Computed values

Calculations on a 2D sheet of alpha-GeSe (2 layers) with rVV10 yield a cleavage energy of 0.5 J/m2.
Calculations on Al substituting for C in K2CaC2O6 in R-3m (12.5% Al) with DFT (PBEsol) (remark: doubtful: the moment doesn't fit the electron count, so bands are partly filled on this k-mesh) yield a net spin moment of the cell of 0.713 μB and a largest spin moment on one atom of 0.080 μB.
Calculations on a 2D sheet of Hf₄Zr₂Se₁₁S with DFT (PBE) (remark: doubtful: it includes the strain energy of another functional's geometry) yield an energy of formation of -1.4 eV/atom.
Calculations on the (100) facet of marcasite-type OsSb₂ (8.9 Å film) with DFT (r2SCAN) yield a work function of 4.7 eV.
Calculations on the neutral point defect In_As (next to 1 Al and 3 In) in In₃AlP₂As₂ in No. 160 (32-atom cell, from the pure elements) with SevenNet-l3i5 (machine-learned potential) yield a defect formation energy of 1.9 eV.
With DFT (PBEsol), we obtain for the (0001) surface of Ir3Pt in P63/mmc (4.5 Å film) a computed band gap of 0.0 eV.
Calculations on the (100) facet of Cu₂GaBSe₄ in No. 82 (10.8 Å film) with HSE03 yield a computed smallest direct gap of 0.876 eV.
Calculations on BeBrCl in No. 46 with PET-OMAD-S+D3(BJ) (machine-learned potential) yield an energy of formation of -1.4 eV/atom.
With PET-OMat-S (machine-learned potential), we obtain for the (010) facet of Ni₂GeSi in No. 11 (5.1 Å film) a surface energy of 1.5 J/m2.
With CHGNet 0.3.0+D3(BJ) (machine-learned potential), we obtain for beta-Si3N4 in P63/m a volume of 10 Å³/atom. Measurements on it find a volume of 10.39 Å³/atom (150 K, diffraction).
With DFT (r2SCAN), we obtain for the neutral point defect V_Ba in BaAgBi in No. 194 (24-atom cell, from the pure elements) a defect formation energy of 4.1 eV.
With PET-OMat-S (machine-learned potential), we obtain for Mn₂RuPtP₂ in No. 31 an energy of formation of -0.5 eV/atom.
With CHGNet 0.3.0 (machine-learned potential), we obtain for PdAu in No. 166 a volume of 17 Å³/atom.
With DFT (PBE), we obtain for a neutral Hf-on-Ba antisite (site 2 of 2) in Ba3HfTi2O9 in Pmm2 (30-atom cell) a net spin moment of the cell of 2 μB and a largest spin moment on one atom of 0.275 μB.
Calculations on the neutral point defect V_Sb in Al₄PAs₂Sb in No. 25 (32-atom cell) with DFT (PBE) yield a computed widest gap near the Fermi level of 0.374 eV and a computed gap between filled and empty levels of 0.000 eV.
Calculations on the point defect Sn_Sb (site 1 of 2) in a sheet of Bi₂Sb₄Se₃Te₆ (12.5% Sn) with DFT (PBE) (remark: doubtful) yield a net spin moment of the cell of 0.279 μB and a largest spin moment on one atom of 0.033 μB.